DFT results

At the SevenNet-l3i5 (machine-learned potential) level, IrGe [C2/m, No. 12] shows a wavenumber of the lowest-lying optical phonon at the Brillouin zone centre (negative if imaginary) of 55.50 1/cm.

At the HISS level, MnBSn [P2_1/m, No. 11] (remark: doubtful) shows a theoretical E_gap of 0.99 eV.

At the mBEEF level, PbSrPBr [R3m, No. 160] (+1% axial strain in the [1-100] direction) shows a theoretical E_gap of 1.81 eV.

According to PET-OMat-S+D3(BJ) (machine-learned potential), ErOF [R-3m] has a volume per atom of 12.7 Å³/atom.

According to HSE03, Cr3Au [Pm-3n] has a theoretical E_gap of 0.00 eV.

According to r2SCAN meta-GGA, Ba3Ta2CrO9 [P-3m1, No. 164] (uniaxially strained by +2% along [0001], zero transverse strain) has a density of states N(E) averaged over approximately E_F ± 0.4 eV of 0.165 states/eV per atom, a maximum local spin moment of 2.330 μ_B, a strain energy per atom of 5.078 meV per atom and a uniaxial normal stress (compression negative) of 5.996 GPa.

According to HISS, Ti9O17 [P-1, No. 2] ((010) in-plane biaxial strain of +2%, no out-of-plane cell relaxation) has a density of states N(E) averaged over approximately E_F ± 0.4 eV of 0.299 states/eV per atom.

At the MACE-MPA-0 (machine-learned potential) level, PtCo2Ni9 [P4/mmm] (at 4 GPa) shows a volume per atom of 11.2 Å³/atom.

At the PBEsol+SOC level, PbVO3 [P21/m] (spins alternating (010) planes) shows a maximum local spin moment of 0.904 μ_B and a maximum absolute m_orb over all atomic sites of 0.020 μ_B.

According to r2SCAN+rVV10, r-boron nitride [R3m, No. 160] has an electron band mass of 0.49 m0.

According to DFT (PBEsol), manganese(II) oxide [R3m, No. 160] (remark: not the ground state) has a volume per atom of 13.3 Å³/atom. Measurements on MnO (Fm-3m) find a volume of 11.02 Å³/atom (diffraction).

According to WC, γ′-trinickel aluminide [Pm-3m, No. 221] has a theoretical E_gap of 0.00 eV. Experiment gives it a band gap of 0 eV (Cu3Au type, a metal, no gap).

At the DFT-LDA level, Cs2LiLuI6 [Fm-3m, No. 225] shows a theoretical min. direct gap of 3.155 eV.

According to HSE06+D3, C16H8N2 [P-1, No. 2] (pressure: 0.5 GPa) has a theoretical min. direct gap of 2.190 eV.

According to PET-MAD-S 1.6 (machine-learned potential), Sc3In2N5 [Immm, No. 71] ((100) plane strained biaxially by +3%) has a strain energy per atom of 27.22 meV per atom and a mean biaxial stress (tension positive) of 11.76 GPa.

According to HSE06 hybrid DFT, Sr3In2O6 [I4/mmm] (+1.5% biaxial strain in the (001) plane, other dimensions held) has a theoretical min. direct gap of 2.855 eV.